PbMgS2 [R3m] by SevenNet-0 (machine-learned potential) => volume 28.4 Å³ per atom
trigonal Mo1 Nb1 S8 Ti2 [P3m1] by PBE+D3(BJ) => density of states within about 0.4 eV of the Fermi level 0.385 states/eV per atom
monoclinic Pb2 Se1 Te1 [P2/m], P4/mmm ordering by r2SCAN meta-GGA => density 7.961 g/cm³, mean distance to the nearest neighbour 3.186 Å
tetragonal Cd1 Hg1 S2 [P4̄m2] by GGA-PBEsol => shear modulus (Hill average) 16.60 GPa, Young's modulus (Hill average) 45.66 GPa, elastic constant C11 89.66 GPa, elastic constant C12 38.86 GPa, elastic constant C13 54.78 GPa
cubic C1 In1 [Fm3̄m] by PET-OMat-S (machine-learned potential) (remark: without LO-TO splitting) => top optical phonon 369 cm⁻¹
tetragonal Ge1 O8 Zr3 [I4̄2m], under biaxial strain of +2.4% in the (001) plane, other dimensions fixed by GGA-PBEsol => mean in-plane stress, positive in tension 12.46 GPa
rhombohedral S8 Sn3 Ti1 [R3̄m] by PW91 => calculated smallest direct gap 0.443 eV
tetragonal Bi1 Nb1 [I4₁md], (001)-plane biaxial strain: +0.8% by GGA-PBE => volume 23.4 Å³ per atom
GaTe, sheet by DFT-LDA (remark: doubtful) => hole mass (harmonic mean over directions) 2.058 m_e
rhombohedral Co1 La2 Ni1 Te6 [R3̄] by MACE-MPA-0 (machine-learned potential) => elastic constant C44 17.30 GPa
rhombohedral Ca1 Cr1 O6 Y2 [R3̄], at a pressure of 8 GPa by LAK => net moment 0.20 μB per atom
Al4Sb3P [P-43m], +3% uniaxial strain along [111], other dimensions held by GGA-PBEsol (remark: without LO-TO splitting) => top optical phonon 350 cm⁻¹
γ-brass Ag₅Zn₈, +1.5% [111] uniaxial strain by GGA-PBEsol => uniaxial stress, positive in tension 1.084 GPa
Sb2POBr [P4/nmm] by SevenNet-0 (machine-learned potential) => energy of formation -0.60 eV per atom
tetragonal Li₃PS₄ (lithium tetrathiophosphate) [I4̄2m], -2% [110] uniaxial strain by PET-OMat-S (machine-learned potential) (remark: without LO-TO splitting) => top optical phonon 522 cm⁻¹
monoclinic Cl4 I2 Li3 Na3 [P2/m], (100)-plane biaxial strain: +3% by GGA-PBEsol => mean electron mass 0.40 electron masses
Nb [Im-3m] by GGA-PBEsol => density 8.850 g/cm³, mean distance to the nearest neighbour 2.829 Å, lattice constant a 3.267 Å, shortest distance from Nb to another atom 2.829 Å [measured: density = 8.57 g/cm³ (bc cubic, 293 K), a = 3.3 Å (cubic)]
orthorhombic Mo1 P4 Ta2 W1 [Pmm2] by r2SCAN meta-GGA => density of states within about 0.2 eV of the Fermi level 0.430 states/eV per atom
monoclinic Al1 Co1 Nb2 S2 [Pm] by GGA-PBE => lattice constant a 5.027 Å, lattice constant b 3.346 Å, lattice constant c 5.922 Å, density 6.059 g/cm³, mean distance to the nearest neighbour 2.347 Å, β of the conventional cell 112.5 °
cubic TiO₂ (titanium(IV) oxide) [Fd3̄m], (110)-plane biaxial strain: -0.75% by Buckingham (force field) => volume 25.4 Å³ per atom [measured: unstrained TiO2 (P42/mnm): volume = 10.40 Å³/atom (diffraction)]
tetragonal Al1 La2 O6 Sc1 [I4/m], (001)-plane biaxial strain: +2% by r2SCAN meta-GGA => calculated smallest direct gap 4.203 eV
WMoCSi [P3m1], +1% biaxial strain in the (0001) plane by GGA-PBEsol => calculated band gap 0.00 eV
hexagonal diamond Si [P63/mmc] by DFT-LDA (remark: without LO-TO splitting) => top optical phonon 508 cm⁻¹ [measured: highest zone-centre phonon = 516 cm⁻¹ (4-layer polytype, powder, Raman at room temperature)]
monoclinic Ge1 O8 Si1 Sn2 [Pm], (001)-plane biaxial strain: -0.75% by SevenNet-0+D3(BJ) (machine-learned potential) => energy relative to the unstrained cell 1.005 meV/atom, mean in-plane stress, positive in tension -2.075 GPa